WC gives CuV$_{2}$O$_{6}$ [No. 2] a computed electronic band gap of 0.49 eV.

DFT-r2SCAN gives a (0 0 1)-oriented surface of SbP$_{5}$ [No. 11] (16.3 Å thick) a computed electronic band gap of 0.00 eV.

HSE06+D3(BJ) gives a sheet of PdSnSe$_{4}$ [No. 10] (3 monolayers) a computed electronic band gap of 0.61 eV.

DFT-HSE06 predicts that a (0 1 0)-oriented surface of Mg$_{2}$GeO$_{4}$ [No. 55] (13.5 Å thick) has a computed electronic band gap of 5.13 eV. When Mg2GeO4 (spinel, Fd-3m) is measured, the optical gap is 5.1 eV (film, spectroscopic ellipsometry).

DFT-r2SCAN gives a (1 0 0)-oriented surface of ScZrTaO$_{6}$ [No. 102] (4.8 Å thick) a computed electronic band gap of 4.43 eV.

DFT (LDA) predicts that a (0 1 0)-oriented surface of Ti$_{4}$CuSi$_{4}$ [No. 12] (3.6 Å thick) has a computed electronic band gap of 0.00 eV.

HISS predicts that a (0 0 1)-oriented surface of Pd$_{2}$Au$_{8}$Ag [No. 12] (12.3 Å thick) has a computed electronic band gap of 0.00 eV.

HSEsol predicts that a (11$\bar{2}$0)-oriented surface of Cs$_{2}$PbF$_{6}$ [No. 164] (9.6 Å thick) has a computed electronic band gap of 5.56 eV.

DFT (LDA) predicts that La$_{2}$Rh$_{5}$B$_{4}$ [No. 69] has a computed electronic band gap of 0.00 eV.

DFT-HSE06 gives MgY$_{2}$Au [No. 123] a computed electronic band gap of 0.00 eV.

DFT-HSE06 gives Os$_{4}$Si$_{3}$Ge [No. 146] a computed electronic band gap of 1.10 eV.

PBEsol+DMFT predicts that a (11$\bar{2}$0)-oriented surface of LiVSe$_{2}$ [No. 160] (10.1 Å thick) has a computed electronic band gap of 0.23 eV.

DFT-r2SCAN predicts that W2Mo2Ni [P1] has a computed electronic band gap of 0.00 eV.

DFT-HSE06 gives a (11$\bar{2}$0)-oriented surface of ZrTa$_{2}$NbN$_{4}$ [No. 187] (4.5 Å thick) a computed electronic band gap of 0.00 eV.

DFT-r2SCAN gives Fe$_{3}$CoPtNi [No. 38] a computed electronic band gap of 0.00 eV.

DFT-r2SCAN gives a (1 0 0)-oriented surface of GeSiC [No. 109] (10.0 Å thick) a computed electronic band gap of 0.00 eV.

SG4 gives Sr$_{3}$Mg$_{2}$Zn$_{7}$ [No. 12] a computed electronic band gap of 0.00 eV.

DFT-HSE06 predicts that rock-salt SnTe [No. 225] has a computed electronic band gap of 0.18 eV. In the lab, it shows a band gap of 0.18 eV (NaCl type, 300 K).

HISS gives a (0 0 1)-oriented surface of BaAg$_{4}$As$_{2}$ [No. 136] (4.3 Å thick) a computed electronic band gap of 1.63 eV.

WC predicts that a (0 0 1)-oriented surface of LaVO$_{4}$ [No. 88] (11.9 Å thick) has a computed electronic band gap of 3.02 eV. Experimentally, LaVO4 (P21/c) has an optical gap of 3.4 eV (roughly, from a Tauc plot that assumes an indirect gap, at room temperature, by diffuse reflectance, on a polycrystal).

DFT-HSE06 gives a (0 0 1)-oriented surface of NiHfAs$_{2}$ [No. 62] (6.5 Å thick) a computed electronic band gap of 0.00 eV.

DFT-r2SCAN predicts that a (001) film of Ba$_{2}$PdGa$_{2}$ (slab thickness of about 11 Å, surface indexed in the ordered cell) has a computed electronic band gap of 0.00 eV.

DD-RSH-CAM predicts that Sr$_{4}$TeSeH$_{4}$ [No. 10] has a computed electronic band gap of 3.13 eV.

DFT-PBEsol predicts that the (010) surface of CuSbSe [Pnma] (8.2 Å film) has a computed electronic band gap of 0.00 eV.